{"formula": "orthorhombic AgCuIr", "sg": "Imm2", "case": "under an applied pressure of 3 GPa", "xc": "DFT (PBEsol)", "volume [Å^3/atom]": 14.0}
{"formula": "trigonal ordered Ga0.5Al0.5N", "sg": "P3m1", "xc": "DFT (PBE)", "remark": "without LO-TO splitting", "highest Γ-point phonon frequency [1/cm]": 698}
{"formula": "Mo4STe7", "sg": "P3m1", "xc": "rev-vdW-DF2", "a-axis length [Å]": 3.487, "c [Å]": 27.68, "calculated density [g cm⁻³]": 7.460, "average nearest-neighbor distance ⟨dNN⟩ [Å]": 2.682}
{"formula": "orthorhombic BaO9Ru3Sr2", "sg": "Cmmm", "case": "ε_biax = -4.5% in the (100) plane, all other strains zero", "xc": "DFT (PBE)", "DOS within ~0.4 eV of EF [states/eV per atom]": 0.605, "DOS spin polarization near EF [%]": -0.28, "E_strain [meV atom⁻¹]": 68.57, "mean in-plane stress σ∥ (positive = tensile) [GPa]": -20.90}
{"formula": "CoFeO4", "case": "2D sheet", "xc": "DFT (PBE)", "DOS within ~0.2 eV of EF [states/eV per atom]": 0.581, "DOS spin polarization near EF [%]": -92.81, "maximum local spin moment [μ_B]": 2.064}
{"formula": "NaYIr5Cu5", "sg": "Cmm2", "xc": "DFT (PBEsol)", "DOS within ~0.4 eV of EF [states/eV per atom]": 0.686}
{"formula": "orthorhombic AsBInSb", "sg": "Pmm2", "xc": "DFT (r2SCAN)", "DOS within ~0.2 eV of EF [states/eV per atom]": 0.448, "average Fermi velocity [10⁵ m/s]": 6.979}
{"formula": "orthorhombic Cu3In3Sn2", "sg": "Pmm2", "xc": "MACE-MPA-0 (machine-learned potential)", "volume [Å^3/atom]": 21.5}
{"formula": "hexagonal LaLi3Mn2", "sg": "P6/mmm", "case": "-1.2% uniaxial deformation along [1-100]", "xc": "PET-OMat-S (machine-learned potential)", "volume [Å^3/atom]": 19.9}
{"formula": "cubic perovskite strontium stannate", "xc": "DFT-LDA", "computed band-gap energy [eV]": 1.27, "measured": "SrSnO3 (Pnma): optical gap = 4.1 eV (roughly, an indirect gap, at an unstated temperature)"}
{"formula": "trigonal Ge6Pb2Si3Sn", "sg": "P31m", "case": "-1.6% (0001) biaxial strain", "xc": "PET-OMat-S (machine-learned potential)", "frequency of the lowest Γ-point optical mode (negative values denote imaginary frequencies) [1/cm]": 36.34}
{"formula": "tetragonal Ba2O6PbZr", "sg": "I4/m", "xc": "DFT (PBEsol)", "a-axis length [Å]": 5.943, "c [Å]": 8.500, "calculated density [g cm⁻³]": 7.401, "average nearest-neighbor distance ⟨dNN⟩ [Å]": 2.229, "minimum first-shell distance around O [Å]": 2.079, "maximum first-shell bond length around oxygen [Å]": 2.171}
{"formula": "In2GaAlO6", "sg": "R3", "case": "+0.75% uniaxial strain along [0001]", "xc": "DFT (PBE)", "volume [Å^3/atom]": 11.3}
{"formula": "monoclinic C5Ge4Si5", "sg": "Cm", "case": "-3.6% uniaxial deformation along [100]", "xc": "DFT (r2SCAN)", "volume [Å^3/atom]": 13.5}
{"formula": "orthorhombic Nb2O8TaV", "sg": "Cmm2", "case": "-0.5% (001) biaxial strain", "xc": "PET-OMat-S (machine-learned potential)", "E_strain [meV atom⁻¹]": 0.575, "mean in-plane stress σ∥ (positive = tensile) [GPa]": -1.527}
{"formula": "orthorhombic ordered Ge0.25Si0.75O2", "sg": "Cmmm", "case": "-2.25% uniaxial deformation along [010]", "xc": "DFT (PBE)", "volume [Å^3/atom]": 8.3}